Calculated properties

Fe2GeO5 (space group P2/m, #10)
functional: HSE06
net magnetic moment μ: 0.00 μ_B/atom

Ga2GeTe4 (space group P1, #1)
functional: r²SCAN+rVV10
ρ: 5.70 g/cc
E_hull (compound itself excluded from the hull): 15 meV per atom
cohesive energy (E_coh): 3.16 eV atom⁻¹

Sn (space group P42/ncm, #138)
functional: r2SCAN
mean atomic volume: 36.3 Å³/atom
observed: Sn (I41/amd): volume 27.06 Å³/atom (298 K, diffraction)

BaMoS3 (space group P-6, #174)
functional: r2SCAN
net magnetic moment μ: 0.00 μ_B/atom